formula  symmetry  system  theory  result  measured
monoclinic ZnPb2Br5Cl  Cm  -  DD-r2SCANH  computed smallest direct gap 5.000 eV  -
monoclinic ordered Cs0.75Rb1.25Se  Pm  -  r2SCAN  computed smallest direct gap 2.232 eV  -
monoclinic SnPbS2  Pm  -  r2SCAN+rVV10  computed smallest direct gap 1.325 eV  -
CsGaSe2  C2  -  TASK  computed smallest direct gap 3.969 eV  -
monoclinic CsKAuP  P2_1/m  2 GPa  HSE06  computed smallest direct gap 1.378 eV  -
orthorhombic ordered Al0.5In0.5P0.25As0.25Sb0.5  Fmm2  -2% [100] uniaxial strain  HSE06  computed smallest direct gap 0.728 eV; strain energy Es 3.176 meV atom⁻¹; longitudinal stress in uniaxial tension (+) or compression (−) -1.835 GPa  -
Mg2HgZn2S5  I-4m2  at 1.5 GPa  TASK  computed smallest direct gap 2.814 eV  -
CaGa2S2Se2  Cccm  on the lattice of SrGa2S2Se2  HSE12  computed smallest direct gap 3.615 eV  -
rhombohedral NaLaIn2Br6  R3  -  GW (G0W0@r2SCAN)  computed smallest direct gap 5.614 eV  -
Zr2S3Se  Pm  -  HSE06+D3(BJ)  computed smallest direct gap 0.773 eV  -
monoclinic KRb3AuICl2  Pm  -  PBEsol+D3(BJ)  computed smallest direct gap 3.278 eV  -
rhombohedral ordered GeS0.2Se0.4Te0.4  R3m  -  PBE0  computed smallest direct gap 1.008 eV  -
monoclinic Na2YAsO4  P2/m  -  r2SCANh  computed smallest direct gap 2.871 eV  -
trigonal TiGe2O6  P-31m  constrained to the ZrGe2O6 lattice  r2SCAN+D3(BJ)  computed smallest direct gap 2.500 eV  -
β-PbO  Pbcm  -0.5% biaxial strain in the (100) plane  HSE06  computed smallest direct gap 3.258 eV  unstrained PbO (P4/nmm): smallest direct gap 2.84 eV (300 K, optical absorption)
monoclinic Pb3CdSe4  C2/m  -2.25% biaxial strain parallel to (010)  HSE12  computed smallest direct gap 1.453 eV  -